Computed values

According to vdW-DF2, alpha-copper gallium oxide (10-10) (6.9-Å-thick slab) has a theoretical band-gap energy of 0.00 eV. Experimentally, bulk CuGaO2 (R-3m) has a band gap of 2.55 eV (powder, optical absorption).